Computed values

Crystal  Space group  System  Method  Remark  Result  experimental value
ordered AlP0.5As0.5  No. 8  -  PW91  -  hole effective mass (harmonic mean over directions) 0.292 mₑ  -
beta-GaAlO3  C2/m  -  DFT-PBEsol  -  electron band mass 0.30 mₑ  -
ordered Sc0.5In0.5N  No. 166  -0.75% uniaxial strain parallel to [0001]  HSE03  -  calculated smallest valence-to-conduction band gap at the same k-point 3.595 eV  -
Zr8CN7  No. 12  -  PET-MAD-S 1.6 (machine-learned potential)  -  incompressibility 212 GPa  -
Ni3Pd  No. 65  -  DFT-PBEsol  without LO-TO splitting  highest optical phonon frequency at Γ 300 1/cm  -
TaVN2  P-6m2  -1% biaxial strain in the (0001) plane  DFT-r2SCAN  -  DOS within ~0.2 eV of EF 0.056 states/eV per atom; strain energy 4.932 meV atom⁻¹; mean in-plane normal stress in the tension-positive convention -8.077 GPa  -
HfSSe  No. 156  -  DFT (LDA)  -  elastic modulus C33 45.44 GPa; elastic modulus C44 13.26 GPa  -
half-Heusler PdMnSb  -  ferromagnetic  DFT-PBE  -  ΔEf -0.3 eV atom⁻¹  -
VTiC  No. 160  -  DFT-PBE  -  V/N 12 Å^3/atom  -
SnZnY  No. 74  at the lattice parameters of YZnPb  DFT-PBE  -  DOS within ~0.2 eV of EF 0.724 states/eV per atom  -
A-type Y2O3  P-3m1  +4.5% shear strain between [11-20] and [0001]  DFT (LDA)  -  calculated smallest valence-to-conduction band gap at the same k-point 4.461 eV  unstrained Y2O3 (Ia-3): band gap 5.6 eV (approximate)
MoCaO3  No. 63  (001)-plane biaxial strain: -3%  DFT-PBEsol  -  V/N 11 Å^3/atom  unstrained MoCaO3 (Pnma): volume 11.84 Å³/atom (diffraction)
silicon dioxide  No. 181  +4.5% uniaxial strain parallel to [1-100]  non-SCC DFTB (tight binding)  -  strain energy 10.36 meV atom⁻¹; uniaxial stress σ (positive in tension) 5.899 GPa  -
Li2NbSe2  P-4m2  +1.6% biaxial strain in the (001) plane  DFT-r2SCAN  -  a-axis length 4.236 Å; lattice parameter c 5.802 Å; D_calc 4.222 g cm⁻³; mean nearest-neighbor separation 2.563 Å; smallest first-neighbour distance of lithium 2.588 Å; longest center-to-vertex distance in the Li coordination polyhedron 2.588 Å  -
L12 Pb3Na  -  -  DFT-PBE  -  DOS within ~0.2 eV of EF 0.503 states/eV per atom  -
V5Ta2TiC4  No. 156  (0001)-plane biaxial strain: -4.5%  PBE+SOC  -  calculated bandgap energy 0.0 eV  -